Simulation summary

At the SCAN+rVV10 level, tetragonal Sc4BAs2 [I4/mmm, tetragonal] shows a N(E) within ~0.2 eV of EF of 0.593 states/eV per atom.
According to r2SCAN meta-GGA, tetragonal LaGa2Sb [P4/mmm, tetragonal] has a mean atomic volume of 24.2 Å^3/atom.
At the HSE06 hybrid DFT level, Hf3Zr2VN6 [P3m1] (+1% biaxial strain in the (0001) plane) shows a mean atomic volume of 11.3 Å^3/atom.
At the optPBE-vdW level, monoclinic C5Cl3MnO5Sn [P2_1/c, monoclinic] shows a computed Eg of 3.42 eV.
According to DFT-LDA, orthorhombic CO2 [Pbcn, orthorhombic] (remark: doubtful: the pseudopotential, basis or grid may have caused an error) has a computed Eg of 7.44 eV.
At the SevenNet-l3i5 (machine-learned potential) level, orthorhombic Fe2CoNiGe8 [Immm, orthorhombic] shows an E_form of -0.06 eV/atom.
According to r2SCAN meta-GGA, tetragonal Eu3Mg4Y [P4/mmm, tetragonal] has a K0 of 27 GPa.
At the DFT (PBEsol) level, tetragonal CsPbBr3 (under uniaxial strain of -3% in the [001] direction) shows a harmonic mean of the directional hole effective masses of 0.168 m_e, a strain energy per atom of 5.598 meV per atom and a uniaxial stress (+ tensile, − compressive) of -1.570 GPa. Measurements on unstrained CsPbBr3 (Pnma) find a hole mass of 0.24 m_e (single crystal, angle-resolved photoelectron spectroscopy).
According to PBEsol+DMFT, triclinic CrAg4 [P-1, triclinic] (at the lattice parameters of CrPt4) has a largest local d moment surviving at long times in the paramagnet of 4.280 Bohr magnetons and a largest instantaneous d-electron local moment of 4.369 Bohr magnetons.
According to r2SCAN meta-GGA, rhombohedral SrVF6 [R-3m, rhombohedral] (alternating spin-up and spin-down (10-11) planes) has a max. atomic spin moment ms of 0.961 Bohr magnetons.
At the HSE06 hybrid DFT level, B1 YN shows a cell length a of 4.882 Å, a density of 5.876 g/cm3, an average distance from each atom to its closest neighbor of 2.441 Å, a min. N–1NN distance of 2.441 Å and a distance from nitrogen to the furthest atom in its first coordination sphere of 2.441 Å. In the lab, it shows a = 4.894 Å (B1) and a density of 5.887 g/cm³ (X-ray).
At the rVV10 level, tetragonal Zr4Ti4Ag3Au [I4mm, tetragonal] shows an E_form of -0.14 eV/atom.